DFT results

With GGA-PBEsol, we obtain for orthorhombic LiCrTiO₄ (lithium chromium titanate) (#74) (+2.4% biaxial strain in the (010) plane, other dimensions held) a highest spin magnetic moment among all atomic sites of 2.627 Bohr magnetons, an E_strain of 9.595 meV/atom and a mean in-plane stress σ∥ (positive = tensile) of 6.631 GPa. Calculations on hexagonal Mn₃Sn (#194) with GGA-PBE yield a highest spin magnetic moment among all atomic sites of 1.665 Bohr magnetons. In experiments on Mn3Sn (P63/mmc), the ordered moment is 3 μB (for Mn, by neutron diffraction). Calculations on an ultrathin sheet of CdMnCl₄ (+1% uniaxial strain in its plane, at right angles to a shortest lattice vector) with GGA-PBEsol yield a highest spin magnetic moment among all atomic sites of 4.326 Bohr magnetons, an E_strain of 0.185 meV/atom and a 2D uniaxial stress σ (positive in tension) of 0.292 N/m. With GGA-PBE, we obtain for cubic Ti₂MnPd₂₀C₆ (#225) a highest spin magnetic moment among all atomic sites of 3.910 Bohr magnetons. With PBE+U, we obtain for trigonal VBr₂ (vanadium(II) bromide) (#164) (on the lattice of VI2) a highest spin magnetic moment among all atomic sites of 2.667 Bohr magnetons. Calculations on Sr3ZrOsO7 (I4mm) with HSE06 (remark: doubtful) yield a highest spin magnetic moment among all atomic sites of 0.461 Bohr magnetons. With HSE06, we obtain for cubic MnTe (manganese telluride) (#225) (spins ferromagnetic) a highest spin magnetic moment among all atomic sites of 4.480 Bohr magnetons. In experiments on MnTe (P63/mmc), the ordered moment is 4.35 μB (single crystal, for Mn, single-crystal neutron diffraction at 90 K). Calculations on an ultrathin sheet of CeTe₃ (cerium tritelluride) (-1% biaxial strain in its plane) with r2SCAN+rVV10 yield a highest spin magnetic moment among all atomic sites of 0.843 Bohr magnetons. With PBEsol+U, we obtain for ilmenite-type ZnMnO₃ a highest spin magnetic moment among all atomic sites of 2.843 Bohr magnetons. With GGA-PBE, we obtain for cubic CuAlCr₄S₈ (#216) (-1% biaxial strain in the (111) plane) a highest spin magnetic moment among all atomic sites of 2.980 Bohr magnetons. As measured, unstrained CuAlCr4S8 (F-43m) has an ordered moment of 2.2 μB (for Cr, 2 K, powder neutron diffraction). With GGA-PBE, we obtain for rhombohedral LiGdSe₂ (#166) a highest spin magnetic moment among all atomic sites of 6.925 Bohr magnetons. Calculations on monoclinic CsCrP₂Se₇ (#5) (+1% uniaxial strain along [100], other dimensions held) with GGA-PBEsol yield a highest spin magnetic moment among all atomic sites of 2.874 Bohr magnetons. Calculations on PtFe (Pm-3m) (on the lattice of CoFe) with GGA-PBE yield a highest spin magnetic moment among all atomic sites of 2.463 Bohr magnetons. Measurements on unstrained PtFe (CuAuI type, P4/mmm) find an ordered moment of 2.8 μB (for Fe, 300 K, atomically ordered). With HSE06, we obtain for orthorhombic VNbO₄ (#51) a highest spin magnetic moment among all atomic sites of 1.159 Bohr magnetons. With PBE+U, we obtain for orthorhombic Sr₂MnAlO₅ (#46) a highest spin magnetic moment among all atomic sites of 3.850 Bohr magnetons. Calculations on trigonal Li₂MnN₂ (#164) (-1.5% uniaxial strain along [1-100]) with optB86b-vdW+U yield a highest spin magnetic moment among all atomic sites of 3.264 Bohr magnetons. With WC, we obtain for cubic AgCuCoSn (#216) (at 10 GPa) (remark: doubtful) a highest spin magnetic moment among all atomic sites of 0.000 Bohr magnetons. With PBE+U, we obtain for V2PO5 (C2/c) a highest spin magnetic moment among all atomic sites of 2.450 Bohr magnetons. Experimentally, V2PO5 (C2/c) has an ordered moment of 1.4 μB (single crystal, for V, 4 K, single-crystal neutron diffraction). Calculations on EuBi3 (P4/mmm) with LDA yield a highest spin magnetic moment among all atomic sites of 7.016 Bohr magnetons. Calculations on triclinic SrCr₂As₂O₈ (#1) with PBE+U yield a highest spin magnetic moment among all atomic sites of 3.740 Bohr magnetons. Calculations on Li2MnF6 (P-31c) (+4.5% uniaxial strain along [0001], other dimensions held) with GGA-PBE yield a highest spin magnetic moment among all atomic sites of 2.722 Bohr magnetons, an E_strain of 2.521 meV/atom and a uniaxial stress (tension positive) of 2.405 GPa. With r²SCAN, we obtain for trigonal Ag₅HgVO₆ (#163) a highest spin magnetic moment among all atomic sites of 0.000 Bohr magnetons. Calculations on triclinic MgCr₂P₄O₁₄ (#2) with r²SCAN yield a highest spin magnetic moment among all atomic sites of 2.900 Bohr magnetons. With PBE+U, we obtain for cubic Co₃AlF₁₂ (#229) a highest spin magnetic moment among all atomic sites of 3.350 Bohr magnetons.